Computed values

With HSE06, we obtain for TlMo2O2Cl7 in P-1 a calculated min. direct gap of 2.69 eV. Calculations on Cs2KPuBr6 in Fm-3m with r2SCAN+U yield a calculated min. direct gap of 2.04 eV and a calculated fundamental gap including spin–orbit effects of 1.76 eV. Calculations on Cs₃Ce₂ScS₆ (cesium cerium scandium sulfide) in C2/m, #12 with HSE06 yield a calculated min. direct gap of 2.70 eV. With HSE06, we obtain for (H3O)2SiF6·2H2O in P21/c a calculated min. direct gap of 8.79 eV and a calculated fundamental gap including spin–orbit effects of 8.78 eV. With HSE06, we obtain for BiAm₃Sn₄O₁₄ (bismuth americium tin oxide) in R3̄m, #166 a calculated min. direct gap of 3.04 eV. Calculations on RbKCo2Cl8 in P-1 with HSE06 yield a calculated min. direct gap of 2.53 eV. Calculations on CdTiP₂O₈ in C2/m, #12 with HSE06 yield a calculated min. direct gap of 3.93 eV and a calculated fundamental gap including spin–orbit effects of 3.90 eV. With HSE06, we obtain for AgFe₂Cl₆ (silver iron chloride) in C2, #5 a calculated min. direct gap of 1.99 eV. Calculations on Na₃AcNp₂Te₆ (sodium actinium neptunium telluride) in C2/m, #12 with HSE06 yield a calculated min. direct gap of 1.92 eV. With HSE06, we obtain for Ca₂CrTaO₆ (calcium chromium tantalum oxide) in P2₁/m, #11 a calculated min. direct gap of 4.14 eV and a calculated fundamental gap including spin–orbit effects of 3.95 eV. With HSE06, we obtain for CeNCl in P4/nmm, #129 a calculated min. direct gap of 2.59 eV, a calculated fundamental gap including spin–orbit effects of 2.42 eV and a calculated smallest same-k valence-to-conduction gap with SOC of 2.53 eV. Calculations on NiVSe₂ (nickel vanadium selenide) in P2₁/c, #14 with HSE06 yield a calculated min. direct gap of 0.92 eV. Calculations on MoInO₄F in C2/m, #12 with GW (G0W0@r2SCAN) yield a calculated min. direct gap of 6.72 eV, a Z factor at the valence band edge of 0.75, a QP weight at the CBM of 0.80, a calculated fundamental gap including spin–orbit effects of 6.62 eV and a calculated smallest same-k valence-to-conduction gap with SOC of 6.72 eV. With HSE06, we obtain for CaRb₃Ge₂Cl₉ in P3̄m1, #164 a calculated min. direct gap of 3.26 eV and a calculated fundamental gap including spin–orbit effects of 3.22 eV. Calculations on Rb₃BaMn₂F₉ (rubidium barium manganese fluoride) in P3̄m1, #164 with HSE06 yield a calculated min. direct gap of 4.75 eV. Calculations on WMoSe4 in Cmm2 with GW (G0W0@r2SCAN) yield a calculated min. direct gap of 1.82 eV, a Z factor at the valence band edge of 0.75, a QP weight at the CBM of 0.76, a calculated fundamental gap including spin–orbit effects of 1.37 eV and a calculated smallest same-k valence-to-conduction gap with SOC of 1.64 eV. Experiment gives Mo0.5W0.5Se2 (monolayer, P63/mmc) an optical gap of 1.63 eV (monolayer, 12 K, photoluminescence). Experiment gives WMoSe4 (alloy, P63/mmc) a smallest direct gap of 1.6 eV (80 K, reflectance).